First-principles data

Compound  Space group  Case  Method  Remark  Result  lab value
VPt3Se4Te4  P3m1  spins ferromagnetic  r2SCAN+D3(BJ)  -  magnetization M 0.13 μB/atom  -
trigonal LaGaN2  P3121  uniaxial [0001] strain of -1.2%  DFT-PBEsol  -  electron effective mass 0.99 mₑ  -
monoclinic InTeBr  C2/m  -  TPSS  -  electron effective mass 0.47 mₑ  -
hexagonal Ni7Ge  P-6m2  -  DFT-r2SCAN  -  D(E) averaged from about 0.2 eV below to about 0.2 eV above E_F 1.238 states/eV per atom; spin polarisation of the electronic states near the Fermi level -70.24 %; max. atomic spin moment m_s 0.791 μ_B  -
orthorhombic Ti2Ni3  Cmcm  uniaxial [100] strain of +2%  DFT-r2SCAN  -  d_max from Ni to its first coordination shell 2.834 Å; ⟨ε_⊥⟩ -0.573 %  -
rhombohedral ordered InAs0.8Sb0.2  R-3m  -  MS-B86bl  doubtful: it includes the strain energy of another functional's geometry  formation energy from the elements -0.03 eV per atom  -
tetragonal MnRh5Ni2  I4/mmm  -  DFT-r2SCAN  -  cell volume per atom 13.0 Å³/atom  -
wolframite-type InVO4  P2/c  (100)-plane biaxial strain: -1%  mBJ  doubtful  electron effective mass 4.29 mₑ  -
rhombohedral Si7C5Ge2  R3m  under 1 GPa  DFT-r2SCAN  -  calculated E_g 0.00 eV  -
trigonal SnSi5  P-3m1  -  DFT-r2SCAN  -  cell volume per atom 22.0 Å³/atom  -
orthorhombic Ag4Co  Ibam  -  DFT-r2SCAN  -  cell volume per atom 16.6 Å³/atom  -
ZnAs2Te  R3m  +1% biaxial strain in the (0001) plane  HSE06+D3  -  lattice constant a 4.027 Å; lattice parameter c 21.32 Å; ρ_calc 5.702 g cm⁻³; mean nearest-neighbor separation 2.530 Å; shortest As nearest-neighbour distance 2.462 Å; d_max from As to its first coordination shell 2.592 Å  -
orthorhombic Ga4AlAs3Sb2  Imm2  (100)-plane biaxial strain: +1.5%  r2SCAN0  -  calculated E_g 1.48 eV  -
tetragonal TaPd2Au  I4/mmm  -  SCAN+rVV10  -  formation energy from the elements -0.42 eV per atom  -
RbAu2As  Cmcm  -  HLE16  -  electron effective mass 0.20 mₑ  -
monoclinic In2Ga3P4As  Cm  uniaxial [100] strain of +1%  DFT-HSE06  -  d_max from Ga to its first coordination shell 2.459 Å; ⟨ε_⊥⟩ -0.207 %  -
tetragonal MgSn5O6  P4mm  (001)-plane biaxial strain: -2%  r2SCAN+D3(BJ)  doubtful: the gap is so narrow that the bands may be inverted  electron effective mass 0.37 mₑ  -
kyanite (Al2SiO5)  P-1  -0.8% uniaxial strain along [100]  PBE0@PBE  -  calculated E_g 8.54 eV  unstrained Al2SiO5 (kyanite, P-1): band gap = 9.4 eV (300 K, normal-incidence specular reflectance)
trigonal Al3NiRu  P3m1  -  PET-OMat-S (machine-learned potential)  -  formation energy from the elements -0.52 eV per atom  -
Li2HCl  R-3m  -  WC  -  electron effective mass 0.46 mₑ  -
rhombohedral In3GaAsSb3  R3m  -  BEEF-vdW  -  calculated E_g 0.00 eV  -
hexagonal FeN3O3Br  P63mc  -  vdW-DF-C09  doubtful  electron effective mass 7.73 mₑ  -
trigonal Cs6OSe2  P-3m1  under 0.5 GPa  mBEEF  -  electron effective mass 0.46 mₑ  -
triclinic C24H56BiI9N4  P-1  uniaxial [010] strain of +3%  DFT-HSE06  doubtful: the cell may not be fully relaxed  cell volume per atom 14.3 Å³/atom  unstrained C24H56BiI9N4 (P-1): volume = 12.49 Å³/atom (290 K, diffraction)
monoclinic RbGdSeS  P2/m  -  DFT-PBEsol  -  directional harmonic mean hole mass ⟨1/m_h*⟩⁻¹ 0.421 mₑ; G_Hill 24.79 GPa; aggregate Young's modulus Y (VRH) 61.78 GPa; max. atomic spin moment m_s 6.929 μ_B; ν (Hill average) 0.246; longitudinal sound velocity v_l (polycrystalline) 3.792 km/s  -
trigonal AlAsSiS  P3m1  (0001)-plane biaxial strain: +0.5%  LAK  -  absorption edge at α = 10 μm⁻¹ 3.175 eV; reflectivity at 589 nm 23.59 %; n(589 nm) 2.889; imaginary part of the refractive index at 589 nm 0.000; n(193 nm) 2.439; imaginary part of the refractive index at 193 nm 1.800  -
Cu2Sc4AsPSe4  C222  -  PET-OMAD-S (machine-learned potential)  -  G_Hill 8.09 GPa; aggregate Young's modulus Y (VRH) 23.33 GPa; ν (Hill average) 0.441; longitudinal sound velocity v_l (polycrystalline) 4.306 km/s; aggregate shear-wave velocity V_S 1.400 km/s; Debye temperature Θ_D from the average sound velocity 163.5 K  -
rhombohedral CsNbO3  R3m  -  vdW-DF-cx  without LO-TO splitting  highest optical phonon frequency at Γ 605 cm-1  -
Au4In  Imma  -  DFT-HSE06  -  calculated E_g 0.00 eV  -
trigonal Ru4IrCo  P3m1  uniaxial [11-20] strain of -2.4%  DFT-PBEsol  -  ⟨ε_⊥⟩ 0.584 %  -
orthorhombic In3BAs4  Imm2  -  PET-MAD-S 1.6 (machine-learned potential)  -  lowest q = 0 optical phonon frequency ν_opt (minus sign if imaginary) -57.56 cm-1  -
rhombohedral Mg2LuTaO6  R3  -  DFT-PBEsol  -  calculated E_g 4.36 eV  -